rhombohedral ordered Cd<sub>0.4</sub>Zn<sub>0.6</sub>S<sub>0.2</sub>Se<sub>0.8</sub> in R3m, -1.5% biaxial strain in the (11-20) plane by Stillinger-Weber (force field) -> lowest optical phonon at the zone centre (negative if imaginary) 40.96 cm⁻¹
orthorhombic cobalt digermanide (CoGe<sub>2</sub>) in Cmce, +1.8% shear strain between [001] and [100] by DFT-r2SCAN (remark: without LO-TO splitting) -> highest zone-center phonon 294 cm⁻¹
ScGa2 in Cmcm by DFT (LDA) -> volume 17 Å³ per atom; vs experiment: ScGa2 (Imma): volume 18.06 Å³/atom (diffraction)
tetragonal Ga1 Pd8 in I4/mmm by PET-OMat-S (machine-learned potential) -> volume 15 Å³ per atom
monoclinic ordered In<sub>0.75</sub>Ga<sub>0.25</sub>N in Pm by DFT-r2SCAN -> lowest optical phonon at the zone centre (negative if imaginary) 86.70 cm⁻¹
tetragonal ordered Hf<sub>1.5</sub>Ti<sub>1.5</sub>Fe<sub>2</sub>Ni in I4/mmm by PET-OMat-S (machine-learned potential) -> formation energy -0.4 eV per atom
Mo3Nb in Cmcm by DFT-r2SCAN -> density of states within about 0.2 eV of the Fermi level 0.451 states/eV per atom
In in R-3m by vdW-DF-C09 (remark: doubtful) -> mean Fermi velocity 11.09 10⁵ m/s
Rb2AgAsF6 in Fm-3m, on the lattice of Rb2NaAsF6 by N12 -> lowest optical phonon at the zone centre (negative if imaginary) -65.94 cm⁻¹, mean electronic relative permittivity 2.899, long-wavelength refractive index (mean over directions) 1.703, birefringence (extraordinary less ordinary index) 0.000
Ga5N2P3 in R3m by HISS (remark: doubtful: the gap is so narrow that the bands may be inverted) -> hole mass (harmonic mean over directions) 0.265 m_e
orthorhombic molybdenum trioxide (MoO<sub>3</sub>) in Pbcm by HISS -> highest zone-centre vibration of the computed cell 1095 cm⁻¹
monoclinic AlNbO4 in C2/m, +2% biaxial strain in the (001) plane by r2SCAN+D3(BJ)-ATM -> computed band gap 4.0 eV
SrZnSi2N4 in I-4, on the lattice of CaZnSi2N4 by G0W0+BSE -> refractive index at 589 nm with excitons 2.276
monoclinic Cs2 F4 O2 Os1 in C2/m by DFT-HSE06 -> computed band gap 3.2 eV
hexagonal Ag3 Au2 Mg3 in P-62m by SevenNet-0 (machine-learned potential) -> elastic constant C44 20.27 GPa, Poisson's ratio (Hill average) 0.369, longitudinal speed of sound in a polycrystal 3.295 km/s, transverse speed of sound in a polycrystal 1.501 km/s, elastic Debye temperature 188.7 K
tetragonal Ag2 Mg1 Pb1 S4 in P-42m by PET-OMAD-S (machine-learned potential) -> lowest optical phonon at the zone centre (negative if imaginary) 40.68 cm⁻¹, mean lattice thermal conductivity at 300 K 1.681 W/(m K), lattice thermal conductivity across the c axis at 300 K 1.695 W/(m K), lattice thermal conductivity along the c axis at 300 K 1.653 W/(m K), mean lattice thermal conductivity at 300 K with a single isotope of each element 1.687 W/(m K)